First-principles data

LDA run on MgO (Fm-3m) finished: calculated largest gap near EF = 4.641 eV, calculated E_LUMO − E_HOMO = 4.641 eV; vs lab value: band gap = 7.8 eV (rock-salt, approximate)
LDA run on ordered Ge0.8Si0.2 (I-4m2), bismuth replacing germanium (Bi_Ge) (site 1 of 5), 1 in every 40 substituted finished: calculated largest gap near EF = 0.297 eV, calculated E_LUMO − E_HOMO = 0.000 eV; vs lab value: undoped Ge0.8Si0.2 (diamond, random alloy, Fd-3m): band gap = 0.85 eV (300 K)
GGA-PBEsol run on LaY2AlO6 (R3), N substituting for O (next to 1 Al, 1 La and 2 Y), 8.33% N finished: calculated largest gap near EF = 2.801 eV, calculated E_LUMO − E_HOMO = 0.646 eV
LDA run on Al2InP2As (P3m1), tin replacing indium (Sn_In), 1 in every 4 substituted finished: calculated largest gap near EF = 1.123 eV, calculated E_LUMO − E_HOMO = 0.000 eV
PBE+D3(BJ) run on In8TeSSe6 (Cm), neutral Se vacancy (site 2 of 6), 32-atom cell finished: calculated largest gap near EF = 0.302 eV, calculated E_LUMO − E_HOMO = 0.302 eV
HSE06@PBE run on lithium bromide (LiBr) (I4/mmm), neutral bromine vacancy (V_Br), (001)-oriented, in-plane biaxial strain of +2%, supercell size 32 atoms finished: calculated largest gap near EF = 3.987 eV, calculated E_LUMO − E_HOMO = 0.982 eV, total spin moment ms of the cell = 1 μ_B, largest local magnetic moment (spin contribution) = 0.014 μ_B; vs lab value: undoped LiBr (NaCl structure, Fm-3m): band gap = 7.6 eV
HSE06@PBE run on GeSb2Te4, sheet finished: calculated largest gap near EF = 0.699 eV, calculated E_LUMO − E_HOMO = 0.699 eV
r2SCAN+D3(BJ)-ATM run on ordered Ti0.5Hf0.5O2 (F-43m), erbium replacing hafnium (Er_Hf), 1 in every 4 substituted (remark: doubtful) finished: calculated largest gap near EF = 2.826 eV; vs lab value: Ti0.5Hf0.5O2 (orthorhombic, Pbcn): optical gap = 3.42 eV (nanostructure, nanocrystalline sputtered film, allowed indirect transition, optical transmission)